Computed values

With r2SCAN+D3(BJ), we obtain for a sheet of monoclinic GeP (space group C2/m) (2 layers) an electron effective mass m* of 0.29 m0. With DFT (PBE), we obtain for the V_Ta^{×} defect in monoclinic TaNb2C3 (space group P2/m, #10) (relative to the pure elements, supercell of 24 atoms) (remark: doubtful: it includes the strain energy of another functional's geometry) an energy of formation of 4.7 eV. Calculations on the (1 1 0) surface of tetragonal CoPtNi (space group I4mm, #107) (7.4-Å-thick slab) with DFT (PBEsol) yield an average nearest-neighbor distance of 2.407 Å, a film thickness measured between the outermost atomic centers of 5.627 Å and a closest atom–atom distance of 2.331 Å. Calculations on monoclinic NaLiS2 (space group C2/m, #12) with DFT (r2SCAN) yield an electron effective mass m* of 0.54 m0. With DFT (PBEsol), we obtain for IrNiSi2 (space group Pmm2) (remark: doubtful: it includes the strain energy of another functional's geometry) a heat of formation of -0.5 eV per atom. Calculations on the (11-20) surface of Zn2SSe (space group P3m1) (5.8 Å film) with HSE06@PBE yield an ionization energy of 6.8 eV. With DFT (PBEsol), we obtain for PdAuSn8 (space group C222) a B0 of 65 GPa. In experiments on Bi (phase not stated), the mean surface energy is 0.55 J/m² (523 K). With DFT (r2SCAN), we obtain for the (0001) surface of rhombohedral Bi (7.8-Å-thick slab) a surface formation energy of 0.2 J m⁻². Calculations on the (11-20) surface of trigonal BaTlSiH (space group P3m1, #156) (6.8-Å-thick slab) with HSE06@PBE yield a CBM depth below vacuum of 3.4 eV. With SevenNet-0 (machine-learned potential), we obtain for YFePt4 (space group P-6m2) a Hill shear modulus of 45.12 GPa, a modulus of elasticity (Hill average) of 123.9 GPa, an elastic tensor component C11 of 217.2 GPa, an elastic tensor component C12 of 128.7 GPa, an elastic tensor component C13 of 119.9 GPa and an elastic tensor component C33 of 302.9 GPa. With DFT (PBE), we obtain for V substituting for Hf in a sheet of HfSTe (under +2% of biaxial strain in its plane, 25% V) a thickness t measured between outermost atomic centres of 3.149 Å, an average bond length at the dopant site (3 nearest neighbors) of 2.486 Å and a per-atom area change ΔA/A0 of 0.000 %. Calculations on the Y_Mg^{×} defect in hexagonal MgY2Te4 (space group P-6m2, #187) (relative to the pure elements, supercell of 28 atoms) with DFT (PBEsol) (remark: doubtful: it includes the strain energy of another functional's geometry) yield an energy of formation of -0.7 eV. Experiment gives SiO2 (C2221) a volume of 15.08 Å³/atom (diffraction). With PET-OMat-S (machine-learned potential), we obtain for orthorhombic tridymite (SiO2) (space group C222_1, #20) an average volume per atom of 16 Å³ per atom. Calculations on monoclinic Sn3S2Se4 (space group C2/m, #12) with DFT (LDA) yield a lowest Γ-point phonon frequency excluding acoustic modes (imaginary reported as negative) of 57.75 cm^-1. Calculations on the H_i^{×} defect in tetragonal BaPdF4 (space group I4/mcm, #140) (relative to the pure elements, supercell of 24 atoms) with DFT (PBE) yield an energy of formation of 0.4 eV. Calculations on the (10-10) surface of Zr2AlN (space group P63/mmc) (8.5 Å film) with DFT (r2SCAN) yield a work function of 4.0 eV.